First-principles data

At the PBE level, Be$_{4}$AgLi$_{3}$P$_{4}$ (I4mm) shows a CBM effective mass of 0.50 m_e.
At the PBEsol level, Nb$_{3}$TaLi$_{2}$Na$_{2}$O$_{12}$ (R3) shows a CBM effective mass of 1.19 m_e.
According to PBEsol, NaK$_{5}$Sb$_{2}$O$_{8}$ (P2) has a CBM effective mass of 0.42 m_e.
At the PW91 level, SnGeSi$_{8}$C$_{10}$ (C222) shows a CBM effective mass of 0.32 m_e.
According to PBEsol, an ultrathin sheet of ZnSiCl$_{6}$ has a CBM effective mass of 2.46 m_e.
According to PBEsol, Mg3Zn2O5 (C2/m) has a CBM effective mass of 0.28 m_e.
At the PBEsol+D3(BJ) level, an ultrathin sheet of rhombohedral bismuth triselenide (1 ML) shows a CBM effective mass of 0.11 m_e.
According to PBE, GaAlSc$_{4}$N$_{6}$ (Cm) has a CBM effective mass of 0.52 m_e.
At the PBEsol level, GaScMgO$_{4}$ (R3m) shows a CBM effective mass of 0.42 m_e.
At the PBEsol level, Ga$_{4}$AlInN$_{6}$ (Cm) shows a CBM effective mass of 0.16 m_e.
At the PBEsol level, Sc3In2GaN6 (P2/m) shows a CBM effective mass of 0.49 m_e.
According to r2SCAN, K2AgVS4 (Fddd) has a CBM effective mass of 4.65 m_e.
According to PBE, lutetium tantalate (Pc) (remark: doubtful) has a CBM effective mass of 1.59 m_e.
According to vdW-DF-C09, gamma-germanium(IV) nitride has a CBM effective mass of 0.40 m_e.
Measurements on InSe (R3m) find an electron mass of 0.124 m_e (layered, single crystal, in the basal plane, 4 K, oscillatory magnetoabsorption with nonparabolicity fit). At the r2SCAN+D4 level, γ-InSe (R3m) shows a CBM effective mass of 0.10 m_e.
According to PBE, CsRb3H4 (Pm-3m) has a CBM effective mass of 0.48 m_e.
According to r2SCAN, TaCu$_{3}$SeS$_{3}$ (R3m) has a CBM effective mass of 1.16 m_e.
According to PBEsol, CdMgZn2S2Se2 (P2) has a CBM effective mass of 0.14 m_e.
According to PBEsol, O₆Pb₂SSe (No. 6) has a CBM effective mass of 0.56 m_e.
According to PBEsol, ZnCd$_{2}$MgTe$_{2}$S$_{2}$ (P1) has a CBM effective mass of 0.12 m_e.
At the LDA level, a sheet of MgCl2 (Pmma) (1 layer) shows a CBM effective mass of 2.33 m_e.
At the WC level, CuLiClBr (P3m1) shows a CBM effective mass of 0.29 m_e.
According to PBEsol, YSc2GaAlN5 (Cm) has a CBM effective mass of 0.36 m_e.
According to rev-vdW-DF2, Si$_{3}$H (P$\bar{3}$m1) (remark: doubtful: the k-points may have missed a band edge, or a crossing of bands) has a CBM effective mass of 0.33 m_e.
At the r2SCAN level, Li$_{3}$NaC$_{2}$O$_{6}$ (C2/m) shows a CBM effective mass of 0.74 m_e.
At the optB88-vdW level, SnSiGe2O8 (Immm) shows a CBM effective mass of 0.25 m_e.
According to PBEsol+U, MgZnF4 (P-421m) has a CBM effective mass of 0.50 m_e.
According to PBE, TlCsClBr (P4mm) (remark: doubtful) has a CBM effective mass of 0.43 m_e.
According to PBEsol, Mg$_{4}$SiGe$_{3}$N$_{8}$ (P1) has a CBM effective mass of 0.26 m_e.
At the LDA level, an ultrathin sheet of cadmium(II) chloride (R$\bar{3}$m) (2 layers thick) shows a CBM effective mass of 0.39 m_e.
According to r2SCAN+D3(BJ), an ultrathin sheet of GaInS$_{2}$ (R3m) (2 layers thick) has a CBM effective mass of 0.22 m_e.
According to rSCAN, HfZrSn2O8 (P-1) has a CBM effective mass of 0.43 m_e.